First-principles data

Task: estimate the PBE+D3(BJ) result for ClHgS [P21/m, #11].
Answer: lattice constant b 4.777 Å, unit-cell parameter c 6.616 Å, volumetric mass density 5.902 g/cm3, avg. NN distance rNN 2.369 Å and conventional unit cell angle β 91.89 degrees

Task: estimate the GFN1-xTB (tight binding) result for Ge2Si3Sn [Imm2, #44] (under uniaxial strain of -1.6% in the [100] direction).
Answer: strain energy per atom 1.714 meV atom⁻¹ and uniaxial stress σ (positive in tension) -1.429 GPa

Task: estimate the r²SCAN+D3(BJ) result for CdHgTe2 [P3m1] (remark: doubtful: it includes the strain energy of another functional's geometry).
Answer: formation energy -0.3 eV/atom

Q: What does DFT (PBE) give for AgAuO [P4/mmm, #123]?
A: The formation energy is 0.2 eV/atom.

Q: What does PET-OMAD-S (machine-learned potential) give for LiPd3 [Pm-3m, #221] (lattice parameters set to Pd3Sn values)?
A: The bulk modulus K is 65 GPa.

Task: estimate the PBE0 result for Sr3Bi2O8 [R-3m] (on the lattice of Sr3V2O8).
Answer: theoretical energy band gap 3.5 eV

Task: estimate the rev-vdW-DF2 result for FeNiI4 [C2/m].
Answer: volumetric mass density 5.779 g/cm3, avg. NN distance rNN 2.747 Å, lattice parameter a 13.42 Å, lattice constant b 3.937 Å, unit-cell parameter c 6.867 Å and conventional unit cell angle β 99.87 degrees

Task: estimate the DFT (PBE) result for CsO6YZr2 [P4/mmm, #123] (lattice parameters set to CsYV2O6 values).
Answer: avg. NN distance rNN 2.095 Å and mean bond length between the Zr site and its 6 nearest neighbours 1.977 Å

Q: What does PET-OMAD-S (machine-learned potential) give for a sheet of AuInTe2 (remark: without LO-TO splitting)?
A: The ω_max(Γ) is 180 cm^-1.

Task: estimate the DFT-LDA result for hcp Cd (+2% equibiaxial strain in (0001)).
Answer: theoretical energy band gap 0.0 eV
In experiments on unstrained Cd (P63/mmc), the band gap is 0 eV (a metal, no gap).

Task: estimate the Stillinger-Weber (force field) result for Hg2Se3TeZn2 [Pm, #6].
Answer: mean atomic volume 27 A^3/atom

Task: estimate the GFN1-xTB (tight binding) result for Al4AsP2Sb [Pmm2, #25] (+3% [001] uniaxial strain, lateral dimensions fixed).
Answer: strain energy per atom 5.883 meV atom⁻¹ and uniaxial stress σ (positive in tension) 2.792 GPa